First-principles data

r2SCAN predicts that Ti3Pd2Pt3 (space group Immm) has a plasma frequency of 3.33 eV, a root mean square (RMS) electron velocity on the Fermi surface of 3.03 ×10⁵ m/s, a ρ·λ of 15.8 ×10⁻¹⁶ Ω m², a minimum plasma energy ħω_p of 1.37 eV, a maximum plasma energy ħω_p of 4.97 eV and a figure of merit ρλ along the optimal transport axis of 7.73 ×10⁻¹⁶ Ω m².

r2SCAN predicts that Mg5ZnIn6 (space group Immm) has a mean Bader atomic volume of magnesium of 8.0 Å³, a mean Bader atomic volume of zinc of 22.1 Å³ and a mean Bader atomic volume of indium of 34.1 Å³.

r2SCAN gives tetragonal Ta₄CoAs (space group P4/mcc) a Ta 5d contribution to N(E_F) in states per eV per Ta atom of 0.43, a Co 3d contribution to N(E_F) in states per eV per Co atom of 0.37, an As 4s contribution to N(E_F) in states per eV per As atom of 0.013 and an As 4p contribution to N(E_F) in states per eV per As atom of 0.028.

r2SCAN predicts that orthorhombic Sc₄ZnS₂ (space group Cmcm) has a shear modulus μ of 45.7 GPa, a Young modulus of 117 GPa, a Poisson's coefficient ν of 0.28, a crystallographic density D_x of 3.75 g/cm3, an incompressibility K of 88.0 GPa and a universal anisotropic index of 1.0.

r2SCAN+rVV10 predicts that LaAsSe (space group P21/m) has a C46 of -0.2 GPa.

r2SCAN+rVV10 predicts that triclinic C₆H₁₂Li₂O₁₂S₂ (space group P-1) has an average net Bader charge per Li atom of 0.92 e, an average net Bader charge per H atom of 0.54 e, an average net Bader charge per C atom of 0.15 e, an average net Bader charge per O atom of -1.34 e and an average net Bader charge per S atom of 3.39 e.

r2SCAN predicts that monoclinic MnCu₂Zn₆ (space group C2/m) has a volume of 13.4 Å³/atom.

Measurements on SrRuO3 (orthorhombic perovskite, Pnma) find a bulk modulus of 192 GPa (powder, 300 K, high-pressure XRD equation of state). r2SCAN gives orthorhombic SrRuO₃ (space group Cmmm) a B_0 of 155 GPa.

r2SCAN+rVV10 gives CuNb2S6 (space group C2/m) a magnitude of e²qQ/h at the Nb site of 43.0 MHz and a highest ν_NQR(Nb) of 6.83 MHz.

r2SCAN predicts that cubic ScRuCu₄ (space group F-43m) has a Cu–Cu nearest-neighbor distance of 2.40 Å, a closest Ru–Cu contact distance of 2.82 Å and a closest Sc–Cu contact distance of 2.82 Å.

r2SCAN+U predicts that YFeW2O8 (space group P-1) has a mean Bader atomic volume of yttrium of 12.1 Å³, a mean Bader atomic volume of iron of 10.3 Å³, a mean Bader atomic volume of tungsten of 9.4 Å³ and a mean Bader atomic volume of oxygen of 12.9 Å³.

r2SCAN+rVV10 predicts that trigonal KLaAg₂Sb₂ (space group P-3m1) has an electron band mass of 0.62 m₀.